Task: estimate the rev-vdW-DF2 result for VHfTaC<sub>3</sub> (P-3m1) ([0001] axis strained uniaxially by -1.6%).
Answer: mean density of states in a window of roughly ±0.4 eV centred on E<sub>F</sub> 0.328 states/eV per atom

Task: estimate the SCAN result for Co<sub>2</sub>Ge (Pnma).
Answer: mean density of states in a window of roughly ±0.4 eV centred on E<sub>F</sub> 0.658 states/eV per atom, spin polarisation of the electronic states near the Fermi level -36.40 % and largest on-site spin moment 1.143 Bohr magnetons

Q: What does AM05 give for Pt<sub>2</sub>Hg<sub>2</sub>O<sub>7</sub> (Fd-3m) ([001] axis strained uniaxially by +2%) (remark: doubtful)?
A: The mean density of states in a window of roughly ±0.4 eV centred on E<sub>F</sub> is 0.508 states/eV per atom.

Task: estimate the PBE+D3(BJ) result for ordered Al<sub>0.125</sub>In<sub>0.875</sub>P (P-6m2) (remark: doubtful).
Answer: mean density of states in a window of roughly ±0.4 eV centred on E<sub>F</sub> 0.093 states/eV per atom

Task: estimate the MS2 result for ordered Ta<sub>0.5</sub>Nb<sub>0.5</sub>C (P-1).
Answer: mean density of states in a window of roughly ±0.4 eV centred on E<sub>F</sub> 0.328 states/eV per atom

Task: estimate the DFT (LDA) result for Fe<sub>9</sub>CoPd<sub>2</sub> (P4/mmm) (under biaxial strain of +0.75% in the (001) plane).
Answer: mean density of states in a window of roughly ±0.4 eV centred on E<sub>F</sub> 1.041 states/eV per atom, spin polarisation of the electronic states near the Fermi level -31.63 % and largest on-site spin moment 2.712 Bohr magnetons

Q: What does MS2 give for Be<sub>5</sub>Fe<sub>2</sub>Al<sub>4</sub> (C2/m) (under biaxial strain of -3.6% in the (001) plane)?
A: The mean density of states in a window of roughly ±0.4 eV centred on E<sub>F</sub> is 0.361 states/eV per atom.

Task: estimate the DFT (PBEsol) result for L10 NiPt (opposite spins on successive (110) layers) (remark: doubtful).
Answer: mean density of states in a window of roughly ±0.4 eV centred on E<sub>F</sub> 1.728 states/eV per atom

Task: estimate the DFT (LDA) result for FeSb (Cmcm) (-2.4% biaxial strain in the (001) plane).
Answer: mean density of states in a window of roughly ±0.4 eV centred on E<sub>F</sub> 0.850 states/eV per atom and largest on-site spin moment 1.609 Bohr magnetons

Q: What does vdW-DF-cx give for TaW<sub>2</sub>SnSe<sub>3</sub>S<sub>5</sub> (P3m1) (under biaxial strain of +1.6% in the (0001) plane) (remark: doubtful: the result may owe much to the strain of another method's geometry)?
A: The mean density of states in a window of roughly ±0.4 eV centred on E<sub>F</sub> is 0.316 states/eV per atom.

Task: estimate the PW91 result for YMn6Sn6 (P6/mmm) (+1.2% uniaxial strain along [0001]).
Answer: mean density of states in a window of roughly ±0.4 eV centred on E<sub>F</sub> 0.604 states/eV per atom, spin polarisation of the electronic states near the Fermi level -18.50 % and largest on-site spin moment 2.357 Bohr magnetons
When unstrained YMn6Sn6 (P6/mmm) is measured, the ordered moment is 2.25 μB (for Mn, 2 K, neutron diffraction).

Task: estimate the PBEsol+D3(BJ) result for B<sub>2</sub>NP (P3m1).
Answer: mean density of states in a window of roughly ±0.4 eV centred on E<sub>F</sub> 0.237 states/eV per atom